Rb2NaInBr4 (space group P2/m)
functional: TPSSh
calculated E_g^dir: 3.848 eV

CaRuNiO6 (space group P312)
functional: GGA-PBEsol
remark: without LO-TO splitting
highest optical phonon frequency at Γ: 690 cm⁻¹

AgCuIn2 (space group I4/mmm)
functional: GGA-PBEsol
formation enthalpy: 0.1 eV/atom

ScAlSi (space group Cmcm)
functional: HSE
θ_D^el: 615.4 K

MgTaVO2F8 (space group Cm)
functional: HSE06+D3(BJ)
remark: without LO-TO splitting
highest optical phonon frequency at Γ: 1181 cm⁻¹

KNa2P (space group Pmmn), biaxial ε_∥ = +1.5%, (001) plane
functional: r²SCAN
elastic strain energy: 1.300 meV atom⁻¹
average in-plane normal stress (+ tensile, − compressive): 0.493 GPa

Cr2AlB (space group P63/mmc), under uniaxial strain of +1.6% in the [11-20] direction
functional: optB86b-vdW
density of states within about 0.2 eV of the Fermi energy: 0.874 states/eV per atom

NiAs-type aluminum arsenide, biaxial ε_∥ = -2.4%, (0001) plane
functional: GGA-PBEsol
density of states within about 0.2 eV of the Fermi energy: 0.235 states/eV per atom
average band velocity magnitude at E_F: 6.244 10⁵ m/s
average in-plane normal stress (+ tensile, − compressive): -4.133 GPa

Pt5Zn3 (space group R-3m)
functional: PET-MAD-S 1.6 (machine-learned potential)
elastic modulus C44: 64.94 GPa
Poisson's ratio (Hill): 0.342
speed of sound (longitudinal, polycrystalline): 4.091 km/s
polycrystalline transverse sound velocity: 2.005 km/s
θ_D^el: 273.7 K

Nb3In (space group Pm-3n), at p = 6 GPa
functional: r²SCAN
mean atomic volume: 18 Å3/atom
measured: Nb3In (Pm-3n) at ambient pressure: volume = 18.64 Å³/atom (diffraction)

Sc5FeTe6 (space group P-31m)
functional: GGA-PBEsol
mean atomic volume: 24 Å3/atom

Ir5RhSi4 (space group C2/m), (001) biaxial strain, ε_∥ = +3.6%, ε_⊥ = 0
functional: PET-OMat-S (machine-learned potential)
lowest Γ-point phonon frequency excluding acoustic modes (imaginary reported as negative): 58.37 cm⁻¹

Ba4Tl3InBi2As2 (space group Cm)
functional: MACE-MPA-0+D3(BJ) (machine-learned potential)
formation enthalpy: -0.6 eV/atom

NaIH6 (space group R-3m)
functional: HSE
mean atomic volume: 19 Å3/atom

NaBaSF (space group P4/nmm)
functional: GGA-PBEsol
formation enthalpy: -2.4 eV/atom

ordered CsK0.5Rb0.5S (space group P-4m2)
functional: GGA-PBEsol
static ε_r: 7

HfMnAu4 (space group P4/mmm)
functional: GGA-PBEsol
calculated E_g: 0.0 eV

YScHf (space group I4mm)
functional: GGA-PBEsol
formation enthalpy: 0.1 eV/atom

ordered Ba3Mg0.5Zn0.5S4 (space group R32)
functional: GGA-PBEsol
remark: without LO-TO splitting
highest optical phonon frequency at Γ: 439 cm⁻¹

double perovskite NaBa2O6I
functional: DD-RSH-CAM
calculated E_g: 6.7 eV

Nb5Si (space group Cmmm), cell parameters taken from Nb5Ga
functional: PET-OMAD-S (machine-learned potential)
lowest Γ-point phonon frequency excluding acoustic modes (imaginary reported as negative): 93.85 cm⁻¹

Si5C (space group I-4m2), (001) biaxial strain, ε_∥ = +2.25%, ε_⊥ = 0
functional: GFN1-xTB (tight binding)
density of states within about 0.2 eV of the Fermi energy: 0.049 states/eV per atom
elastic strain energy: 13.78 meV atom⁻¹
average in-plane normal stress (+ tensile, − compressive): 5.307 GPa

AcCuOTe (space group P4/nmm)
functional: DD-RSH-CAM
calculated E_g: 2.7 eV

Ti2Zn (space group P-62m), cell parameters taken from Ti2Al
functional: HSE
density of states within about 0.2 eV of the Fermi energy: 0.841 states/eV per atom